Calculated properties

Co3CrY2 (#166) by DFT (PBEsol) -> mass density 7.64 g/cm³, ΔE vs. competing phases 63 meV atom⁻¹, density of states at the Fermi energy 0.77 per eV per atom
Co2FeTc (#63) by DFT (PBEsol) -> average volume per atom 10.9 Å³/atom
ordered Sr0.5Ca0.5AuAs (#58) by DFT (r2SCAN) -> net magnetic moment μ 0.00 μB/atom
CdSnGe2Te4 (P4/mmm) by r²SCAN+rVV10 -> average volume per atom 27.8 Å³/atom
CrSeAt (#59) by r²SCAN+rVV10 -> mass density 6.58 g/cm³, ΔE vs. competing phases 15 meV atom⁻¹
Zr3Se5 (R-3m) by r²SCAN+rVV10 -> formation energy per atom -1.50 eV atom⁻¹
ErO(SeH) (P4/nmm) by r²SCAN+rVV10 -> mass density 6.90 g/cm³, ΔE vs. competing phases 16 meV atom⁻¹
GeVO4 (#65) by hybrid DFT (HSE06) -> calculated min. direct gap 2.98 eV
Ge2Bi5 (#166) by r²SCAN+rVV10 -> mass density 9.68 g/cm³, ΔE vs. competing phases 174 meV atom⁻¹, cohesive energy of the solid 2.81 eV atom⁻¹, density of states at the Fermi energy 0.50 per eV per atom
TiCrF8 (#4) by r²SCAN+U+rVV10 (remark: the magnetic order is undecided) -> largest atomic magnetic moment 1.55 Bohr magnetons, saturation magnetic polarisation Js 0.20 T, ferromagnetic stabilization energy relative to the lowest competing magnetic order 0.0 meV per magnetic atom
Ti6Mn5Ir (Immm) by DFT (r2SCAN) -> formation energy per atom -0.31 eV atom⁻¹
Cr4B (P4/mcc) by DFT (r2SCAN) -> net magnetic moment μ 0.00 μB/atom
Ag2Ca2SiO5 (#5), NM calculation by DFT (r2SCAN) -> mass density 4.34 g/cm³, cohesive energy of the solid 5.22 eV atom⁻¹
Sr3ZrSe5 (Pnma) by DFT (r2SCAN) -> average volume per atom 31.4 Å³/atom
Y2ScNi2Bi5 (Pm) by r²SCAN+rVV10 -> net magnetic moment μ 0.00 μB/atom
cubic Cs3Sb(111) surface (#225) by r²SCAN+rVV10 (remark: may be polar) -> surface energy σ 0.32 J/m2
NiTi5N (#123) by DFT (r2SCAN) -> calculated Eg 0.00 eV
Cu6Mn5Ti13O4 (#166), compare: mixture by DFT (LDA) -> calculated LDA band gap 0.00 eV
CuTe (#129), NM calculation by r²SCAN+rVV10 -> formation energy per atom -0.07 eV atom⁻¹ [experimental value: CuTe (Pmmn): formation enthalpy = -23.6 kJ/mol (powder, 298 K, emf)]
Fe3TiScSi (#186) by DFT (r2SCAN) -> formation energy per atom -0.44 eV atom⁻¹
Fe3Lu2Si4 (#63), double counting: fixed, bands: pbesol, kelvin: 600 by PBEsol+DMFT at 600 K with a fixed double counting, paramagnetic -> band gap of the paramagnetic state from DMFT 0.0 eV, ratio of the DMFT effective mass to the band mass 2.39, electronic specific heat coefficient γ per formula unit from dynamical mean-field theory 58.2 mJ/(mol K²), largest screened local moment along one axis from paramagnetic DMFT 1.20 Bohr magnetons, maximum instantaneous local moment along a single axis (DMFT) 2.03 Bohr magnetons
InTbSb2 (#11) by r²SCAN+rVV10 (remark: 4f levels left out) -> calculated Eg 0.00 eV
Hf2O6Te (#14) by r²SCAN+rVV10 -> average volume per atom 12.2 Å³/atom
Mg4SnO5 (Cmcm) by r²SCAN+rVV10 -> net magnetic moment μ 0.00 μB/atom